{"compound": "diamond cubic silicon(001)", "space_group": "Fd3̄m", "system": "5.5 Å film, hydrogen-capped", "method": "HSEsol", "theoretical Eg (direct) [eV]": 2.725, "experiment": "bulk Si (Fd-3m): smallest direct gap = 3.4 eV (298 K, at Γ)"}
{"compound": "matlockite-type yttrium oxychloride(100)", "system": "3.9 Å film", "method": "PBE", "theoretical Eg (direct) [eV]": 5.040}
{"compound": "lanthanum oxyselenide (La₂O₂Se)", "space_group": "P3̄m1", "system": "(112̄0)-oriented surface, 6.1 Å film", "method": "PBE", "theoretical Eg (direct) [eV]": 2.041}
{"compound": "Mg₂SnS₃(010)", "space_group": "Immm", "system": "5.5 Å film", "method": "PBEsol", "theoretical Eg (direct) [eV]": 2.400}
{"compound": "WS2", "space_group": "P63/mmc", "system": "sheet, 1 layer", "method": "HSE06", "theoretical Eg (direct) [eV]": 2.434, "experiment": "bulk WS2 (P63/mmc): smallest direct gap = 1.97 eV (spectroscopic ellipsometry)"}
{"compound": "MgSnSSe", "space_group": "R3m", "method": "vdW-DF2", "theoretical Eg (direct) [eV]": 0.970}
{"compound": "Ga₃NAs₂(100)", "space_group": "Imm2", "system": "3.7 Å film", "method": "PW91", "theoretical Eg (direct) [eV]": 2.266}
{"compound": "rutile (titanium dioxide)", "system": "(110)-oriented surface, 12.9 Å film", "method": "LDA", "theoretical Eg (direct) [eV]": 2.022, "experiment": "bulk TiO2 (rutile, P42/mnm): smallest direct gap = 3.2 eV"}
{"compound": "In2BrI", "space_group": "Amm2", "system": "(010) surface, 11.6 Å film", "method": "PBE", "theoretical Eg (direct) [eV]": 1.593}
{"compound": "AgAsO2", "space_group": "C2", "method": "PBE0@PBE", "theoretical Eg (direct) [eV]": 4.613}
{"compound": "LiAlS2", "space_group": "R3m", "system": "(11-20) surface, 7.6 Å film", "method": "HSE06@PBE", "theoretical Eg (direct) [eV]": 3.664}
{"compound": "monoclinic aluminum niobate", "method": "PBE0@PBE", "theoretical Eg (direct) [eV]": 6.452}
{"compound": "2H-tin disulfide", "system": "two-dimensional structure, 2 layers", "method": "PBE+D3(BJ)", "theoretical Eg (direct) [eV]": 1.729, "experiment": "bulk SnS2 (CdI2 type, P-3m1): smallest direct gap = 2.88 eV (single crystal, forbidden direct transitions, optical absorption)"}
{"compound": "La2SO6", "space_group": "C2/c", "method": "PBEsol", "theoretical Eg (direct) [eV]": 5.016, "experiment": "band gap = 5.3 eV (monoclinic)"}
{"compound": "2H-Si₀.₅Ge₀.₅(101̄0)", "system": "10.2 Å film, hydrogen-capped", "method": "r2SCAN", "theoretical Eg (direct) [eV]": 1.052}
{"compound": "ordered Sn₀.₅Si₀.₅O₂(110)", "space_group": "C222₁", "system": "10.2 Å film", "method": "r2SCAN+D3(BJ)", "theoretical Eg (direct) [eV]": 3.305}
{"compound": "ordered InTe₀.₅Se₀.₅", "space_group": "R3m", "method": "HSE06@PBE", "theoretical Eg (direct) [eV]": 0.570}
{"compound": "ordered Ga₀.₅Al₀.₅As(100)", "space_group": "Pmn2₁", "system": "8.1 Å film", "method": "PBE", "theoretical Eg (direct) [eV]": 1.183}
{"compound": "gallium arsenide (GaAs)", "system": "film with its surfaces parallel to the (110) planes, about 8 Å thick", "method": "HSE06@PBE", "theoretical Eg (direct) [eV]": 1.968}
{"compound": "HgCdSe2", "system": "(11-20) film, about 9 Å thick", "method": "PBE", "theoretical Eg (direct) [eV]": 1.090}
{"compound": "rutile-type silica(110)", "system": "11.9 Å film", "method": "PBEsol", "theoretical Eg (direct) [eV]": 3.967, "experiment": "bulk SiO2 (P42/mnm): optical gap = 8.75 eV (single crystal, 290 K, optical absorption threshold)"}
{"compound": "ordered Ga₀.₈Al₀.₂P₀.₄As₀.₆", "space_group": "R3m", "method": "AM05", "theoretical Eg (direct) [eV]": 1.024}
{"compound": "scheelite-type NaO₄I(001)", "space_group": "I4₁/a", "system": "5.7 Å film", "method": "HSEsol", "theoretical Eg (direct) [eV]": 4.358}
{"compound": "Tl₃AsSe₂S(010)", "space_group": "Cm", "system": "9.6 Å film", "method": "WC", "theoretical Eg (direct) [eV]": 1.350}
{"compound": "wurtzite aluminum arsenide", "space_group": "P6₃mc", "method": "HSE06", "theoretical Eg (direct) [eV]": 2.546, "experiment": "AlAs (F-43m): smallest direct gap = 3.0 eV (approximate)"}
{"compound": "ordered W₀.₅Mo₀.₅Se₂", "space_group": "C2/m", "method": "HSE06", "theoretical Eg (direct) [eV]": 1.693, "experiment": "W0.5Mo0.5Se2 (alloy, P63/mmc): smallest direct gap = 1.56 eV (optical absorption at room temperature)"}
{"compound": "ordered Sn₀.₅Ge₀.₅O₂(100)", "space_group": "P4̄2₁m", "system": "6.9 Å film", "method": "PBEsol", "theoretical Eg (direct) [eV]": 1.829}
{"compound": "orthorhombic germanium monosulfide", "space_group": "Pnma", "system": "two-dimensional structure, 1 layer", "method": "HSE06", "theoretical Eg (direct) [eV]": 2.642, "experiment": "bulk GeS (Pnma): smallest direct gap = 1.7 eV (single crystal, 20 K, photoreflectance)"}
{"compound": "TlYS₂(112̄0)", "space_group": "R3̄m", "system": "5.9 Å film", "method": "WC", "theoretical Eg (direct) [eV]": 1.279}
{"compound": "ordered InAs₀.₅Sb₀.₅(112̄0)", "space_group": "R3m", "system": "11.2 Å film", "method": "HSE06+D3(BJ)-ATM", "theoretical Eg (direct) [eV]": 1.143, "experiment": "InAs0.5Sb0.5 (alloy, zinc blende, F-43m): band gap = 0.11 eV (film, 5 K, magneto-infrared transmission)"}
{"compound": "SnZnS₂", "space_group": "R3m", "system": "two-dimensional structure, 4 layers", "method": "PBE0@PBE", "theoretical Eg (direct) [eV]": 1.877}
{"compound": "ordered NaCl₀.₆Br₀.₄(100)", "space_group": "C2/m", "system": "9.1 Å film", "method": "HSE06@PBE", "theoretical Eg (direct) [eV]": 5.568}